Simulation summary

We ran r2SCAN+U on LiCaVF₆ (P312, No. 149) (at 300 K) and found that its third-order anharmonic force in classically sampled thermal configurations as a percent of the harmonic force is 21, its percentage contribution of four-phonon processes to the scattering of heat-carrying phonons is 8 and its percentage contribution of tunneling to thermal conductivity is 18.
We ran r2SCAN on MgZnO₂ (Pna2₁, No. 33) and found that its hull distance is 52 meV/atom, its cohesive energy is 4.47 eV/atom and its density is 4.28 g cm⁻³.
We ran r2SCAN with spin–orbit coupling on electrons in the conduction band of half-Heusler NbIrGe (remark: The undoped crystal's own electrons and holes change the coefficient by 10 μV/K or more up to 10¹⁸ per cm³ at 900 K, and the second set's often at heavier doping and lower temperature too. Those values hang on the gap, and on giving electrons and holes the same relaxation time. HSE06 gives these bands a gap of 1.27 eV) and found that its S (300 K, doping 1e+18 cm⁻³) is -426 μV/K, its S (300 K, doping 1e+19 cm⁻³) is -234 μV/K, its S (300 K, doping 1e+20 cm⁻³) is -83 μV/K and its S (300 K, doping 1e+21 cm⁻³) is -26 μV/K.
When Al2SnO4F2 (Pnma) (at 600 K) is calculated with r2SCAN, the 50% quantile of the κL-weighted phonon frequency distribution for a 100 nm grain size is 84 cm^-1 and the 90% quantile of the κL-weighted phonon frequency distribution for a 100 nm grain size is 346 cm^-1.
We ran r2SCAN+rVV10 on In3TeSe3 (R-3) (at 300 K) and found that its 50% quantile of the κL-weighted phonon frequency distribution for a 100 nm grain size is 31 cm^-1 and its 90% quantile of the κL-weighted phonon frequency distribution for a 100 nm grain size is 72 cm^-1.
We ran r2SCAN on pyrochlore Nd₂Pt₂O₇ and found that its cell volume per atom is 12.9 Å³/atom. When it is measured, the volume is 12.80 Å³/atom (diffraction).
We ran r2SCAN+rVV10 on K₂AgAuTe₂ (P6̄m2, No. 187) (at 300 K) and found that its third-order anharmonic force in classically sampled thermal configurations as a percent of the harmonic force is 29, its percentage contribution of four-phonon processes to the scattering of heat-carrying phonons is 16 and its percentage contribution of tunneling to thermal conductivity is 5.
We ran HSE06 with spin–orbit coupling on Tl₂SnAs₂S₆ (P3̄, No. 147) and found that its ni(900 K) is 4.7e+15 per cm³.
We ran r2SCAN with spin–orbit coupling on p-type conduction in double perovskite Sr₂CaTeO₆ (remark: The holes are so heavy that they may hop rather than move in bands, which the calculation assumes) and found that its S (600 K, doping 1e+18 cm⁻³) is 870 μV/K, its S (600 K, doping 1e+19 cm⁻³) is 671 μV/K, its S (600 K, doping 1e+20 cm⁻³) is 473 μV/K and its S (600 K, doping 1e+21 cm⁻³) is 276 μV/K.
We ran r2SCAN+rVV10 on Sr₅Br₈Cl₂ (P4/n, No. 85) and found that its avg. on-site spring constant k of Sr is 66 N/m, its avg. on-site spring constant k of Br is 48 N/m and its avg. on-site spring constant k of Cl is 62 N/m.
When p-type conduction in Y₃Ag₃TeS₈ (R3̄m, No. 166) is calculated with r2SCAN with spin–orbit coupling, the S (300 K, doping 1e+18 cm⁻³) is 554 μV/K, the S (300 K, doping 1e+19 cm⁻³) is 358 μV/K, the S (300 K, doping 1e+20 cm⁻³) is 176 μV/K and the S (300 K, doping 1e+21 cm⁻³) is 60 μV/K.
We ran r2SCAN on Li2AlO(BO3) (P21/c) and found that its rms vibrational amplitude of B in the a direction at 298 K is 0.084 angstrom, its root-mean-square displacement of boron atoms along b at 298 K is 0.078 angstrom, its rms thermal displacement of B atoms parallel to c at 298 K is 0.081 angstrom, its rms vibrational amplitude of O in the a direction at 298 K is 0.101 angstrom, its root-mean-square displacement of oxygen atoms along b at 298 K is 0.086 angstrom and its rms thermal displacement of O atoms parallel to c at 298 K is 0.095 angstrom.